DFT results

Crystal; Symmetry; System; Method; Remark; Result; experimental value
MnSeO3; Pnma; (100) surface, 12.0 Å film; HSE06; not the ground state; IP 7.0 eV; -
CdHgSeTe; P3m1; (11-20) surface, 11.4 Å film; PBE+D3; -; IP 5.3 eV; -
tetragonal Si4C; I-4m2; (100) facet, d_slab = 7.0 Å; PBEsol; -; "⟨d_NN⟩ 2.054 Å; extent of the slab's atomic coordinates along the surface normal 6.349 Å; minimum nearest-neighbour distance 1.844 Å"; -
beta-indium(II) selenide; P63/mmc; freestanding sheet, 3-layer; PBE+D3(BJ); -; cleaving energy 0.3 J/m²; -
rhombohedral PbSnI6; R3; freestanding sheet, 1 ML; optB88-vdW; -; IP 6.4 eV; -
monoclinic Bi3SbSe3Te3; Pm; -; PET-OMAD-S+D3(BJ) (machine-learned potential); without LO-TO splitting; ω_max(Γ) 170 1/cm; -
triclinic GST225 (Ge2Sb2Te5); P-1; (100) facet, d_slab = 10.2 Å; PBEsol; -; IP 4.5 eV; -
In6P3Sb2As; Cm; -; PBEsol; without LO-TO splitting; ω_max(Γ) 299 1/cm; -
orthorhombic In2GaP2As; Imm2; (010) facet, d_slab = 12.2 Å; LDA; -; electron affinity χ 4.3 eV; -
orthorhombic SnGeO4; Cmmm; (010) facet, d_slab = 6.6 Å; HSE06@PBE; -; electron affinity χ 6.2 eV; -
aluminium antimonide (AlSb); -; (100)-oriented film, roughly 14 angstroms thick; PW91; -; work function φ 4.1 eV; -
rhombohedral Al2PAs; R3m; (11-20) facet, d_slab = 7.9 Å; PBE+D3; -; calculated smallest direct gap 1.553 eV; -
tetragonal GaAlN2; P4/mmm; biaxially strained by +0.8% in the (001) plane; PBE0; -; "calculated largest eigenvalue gap in the neighborhood of the Fermi level 3.200 eV; calculated energy separation between the highest filled and lowest empty states 3.200 eV"; -
orthorhombic dicadmium stannate (Cd2SnO4); Pbam; -; RPBE; doubtful: it includes the strain energy of another functional's geometry; formation energy -1.2 eV per atom; -
trigonal CaCdSn; P31m; Vac_Sn× defect (next to 6 Ca and 3 Cd), 27 atoms per supercell; PBEsol; -; average DOS within approximately ±0.4 eV of the Fermi level 0.240 states/eV per atom; -
monoclinic InGa3PAs3; Pm; S_As defect (next to 2 Ga and 2 In), sublattice concentration 1/12; PBEsol; -; "unit cell dimension a 5.728 Å; lattice parameter b 4.018 Å; c lattice constant 8.110 Å; mean dopant–neighbour distance over the 4 closest atoms 2.535 Å; relative change in volume per atom 0.317 %"; -
K; Fm-3m; -; PW91; -; average DOS within approximately ±0.4 eV of the Fermi level 0.808 states/eV per atom; -
monoclinic Hf3Zr2N5; C2/m; Sn_Zr defect, sublattice concentration 1/6; PBEsol; -; average DOS within approximately ±0.4 eV of the Fermi level 0.286 states/eV per atom; -
BaMgGe; P4/nmm; (100) surface, 9.3 Å film; PBE; -; work function φ 2.6 eV; -
orthorhombic Ga3Al2P2As3; Imm2; (100) facet, d_slab = 6.0 Å; LDA; -; electron affinity χ 5.0 eV; -
MoCrO5S; Pm; sheet, 2 layers; PBE+D3(BJ); doubtful; electron affinity χ 7.2 eV; -
K2MoCl6; Fm-3m; (111) surface, 5.6 Å film; PBEsol; -; work function φ 5.1 eV; -
zinc monoxide (ZnO); -; (10-10)-oriented film, thickness of about 8 Å, with substitution of the outermost O by Te; PBEsol; doubtful; average DOS within approximately ±0.2 eV of the Fermi level 0.166 states/eV per atom; -
Pd3Zn; P63/mmc; (0001) surface, 6.8 Å film; PBE; -; average DOS within approximately ±0.2 eV of the Fermi level 1.125 states/eV per atom; -
tetragonal iron hemiboride (Fe2B); I4/mcm; (101) facet, d_slab = 8.0 Å; PBEsol; -; work function φ 4.4 eV; Fe2B (I4/mcm): work function = 3.3 eV
AlBN2; Pmn21; -; PBEsol; -; total (electronic + ionic) dielectric constant 10; -
chalcopyrite MgSnAs2; -; (110) facet, d_slab = 6.5 Å; HSE06@PBE; -; IP 5.5 eV; -
mercury(II) telluride (HgTe); -; (110)-oriented film, roughly 12 angstroms thick; LDA; -; IP 5.0 eV; -
rhombohedral manganese monoselenide (MnSe); R-3m; Mn_i× defect, 28 atoms per supercell; PBEsol+U; -; "net spin magnetic moment per cell 3 Bohr magnetons; maximum local spin moment 4.504 Bohr magnetons"; -
tetragonal lanthanum aluminum oxide (LaAlO3); I4/mcm; -; LDA; -; average volume per atom 11 Å³/atom; LaAlO3 (Pm-3m): volume = 11.11 Å³/atom (diffraction)
orthorhombic YSc5N6; Cmmm; -; PBEsol; -; average volume per atom 12 Å³/atom; -
tetragonal calcium magnesium dioxide (CaMgO2); P4/mmm; -; PBEsol; -; average volume per atom 12 Å³/atom; -